Within r2SCAN meta-GGA, tetragonal La2IrIn8 in P4/mmm, No. 123 (+2.4% biaxial strain parallel to (001)) is found to have a density of states within about 0.4 eV of the Fermi level of 0.407 states/eV per atom, an energy relative to the unstrained cell of 11.45 meV/atom and a mean in-plane stress, positive in tension of 2.798 GPa.
Within Tersoff (force field), Ge2Si in C2/m (at 8 GPa) (remark: without LO-TO splitting) is found to have a highest zone-center phonon frequency of 555 cm-1.
Within rev-vdW-DF2, orthorhombic WMo3Te8 in Pmm2, No. 25 (+2% [001] uniaxial strain, lateral dimensions fixed) (remark: doubtful) is found to have a mean electron effective mass of 0.52 m_e.
MoWAl2N4 in P3m1 (+0.75% uniaxial strain along [0001]) was studied in DFT (PBEsol), where its lattice constant a equals 2.970 Å, its lattice constant c equals 23.17 Å, its density equals 7.312 g/cm³, its mean distance to the nearest neighbour equals 1.902 Å, its shortest distance from Al to its first shell of neighbours equals 1.841 Å and its longest distance from Al to its first shell of neighbours equals 1.896 Å.
Within RPBE, a 2D sheet of Al3P2N is found to have a mean in-plane Young's modulus of the sheet of 68.85 N/m.
Within DFT (PBE), orthorhombic ScPb2NbO6 in Amm2, No. 38 (+1% biaxial strain parallel to (100)) is found to have a volume of 14.6 Å³/atom.
Within HSE06 hybrid DFT, hexagonal YSb in P63/mmc, No. 194 is found to have a computed band gap of 0.00 eV.
trigonal MgBeO2 in P3m1, No. 156 ([1-100] axis strained uniaxially by +1%) was studied in DFT (PBEsol), where its energy relative to the unstrained cell equals 0.341 meV/atom and its uniaxial stress, positive in tension equals 1.274 GPa.
Within r2SCAN meta-GGA, monoclinic BaPCl in Cc, No. 9 (-3% biaxial strain parallel to (001)) is found to have an energy relative to the unstrained cell of 9.754 meV/atom and a mean in-plane stress, positive in tension of -1.659 GPa.
L21 MnFe2Si (+2% [111] uniaxial strain, lateral dimensions fixed) was studied in DFT-LDA, where its net magnetic moment equals 0.75 μB/atom. Measurements on unstrained MnFe2Si (L2_1, Fm-3m) find a saturation moment per atom of 0.6 μB (5 K, bulk, prepared at 900 C).
Within r2SCAN meta-GGA, Ni in Fm-3m is found to have a bulk modulus of 217 GPa. Measurements on it find a bulk modulus of 190.3 GPa (mean of published measurements).
Y3GaN4 in P3m1 (at 4 GPa) was studied in HSE06@PBE, where its computed smallest direct gap equals 1.891 eV.
AlAs ([001] axis strained uniaxially by +2.4%) was studied in DFT (PBE), where its computed smallest direct gap equals 1.635 eV. As measured, unstrained AlAs (zincblende, F-43m) has a smallest direct gap of 3.14 eV (300 K, transmission).
tetragonal Ba2SrSn3O9 in P4/mmm, No. 123 was studied in DFT (PBE), where its density equals 6.622 g/cm³, its mean distance to the nearest neighbour equals 2.246 Å, its lattice constant a equals 4.162 Å and its mean distance from the Sn site to its first shell of neighbours equals 2.079 Å.
rhombohedral MgCr4Se8 in R3m, No. 160 was studied in DFT (PBE), where its density of states within about 0.4 eV of the Fermi level equals 0.419 states/eV per atom, its spin polarisation near the Fermi level equals 73.70 % and its largest spin moment on one atom equals 2.896 μB.
Within DFT (PBEsol), WMo2Pt6 in C2/m (-1.6% uniaxial strain along [001]) is found to have a volume of 14.8 Å³/atom.
Within PBE+D3(BJ), tetragonal AgSe3 in P4/mmm, No. 123 is found to have a density of 6.653 g/cm³, a lattice constant a of 2.779 Å, a lattice constant c of 11.14 Å and a mean distance from the Ag site to its 6 nearest neighbours of 2.704 Å.
Al4Sb3P in P-43m was studied in MACE-MPA-0 (machine-learned potential), where its volume equals 27.2 Å³/atom.
Within PET-OMat-S (machine-learned potential), clausthalite (PbSe) is found to have a volume of 30.0 Å³/atom. Experimentally, it has a volume of 28.45 Å³/atom (120 K, diffraction).
orthorhombic ZrTa2C3 in Immm, No. 71 was studied in DFT (PBEsol), where its density of states within about 0.4 eV of the Fermi level equals 0.289 states/eV per atom.
IrPdGe in P4/nmm was studied in SevenNet-0 (machine-learned potential), where its elastic constant C11 equals 177.5 GPa, its elastic constant C12 equals 148.8 GPa, its elastic constant C13 equals 144.2 GPa, its elastic constant C33 equals 289.1 GPa and its elastic constant C44 equals -26.72 GPa.
Within r2SCAN meta-GGA, antifluorite Mg2Sn in Fm-3m (at 6 GPa) is found to have a volume of 23.1 Å³/atom. Measurements on Mg2Sn (Fm-3m) at ambient pressure find a volume of 25.80 Å³/atom (diffraction).
orthorhombic Hf3ZrO8 in Amm2, No. 38 ([100] axis strained uniaxially by -0.8%) was studied in r²SCAN+rVV10, where its computed smallest direct gap equals 5.014 eV.
trigonal MnPt2Pd9 in P-3m1, No. 164 was studied in SevenNet-l3i5 (machine-learned potential), where its bulk modulus equals 173 GPa.